Calculated properties

[PBEsol+SOC] Ac2O3 (space group P-3m1), at 8 GPa: mean atomic volume = 16.6 Å³/atom; vs experiment: Ac2O3 (P-3m1) at ambient pressure: volume 18.16 Å³/atom (diffraction)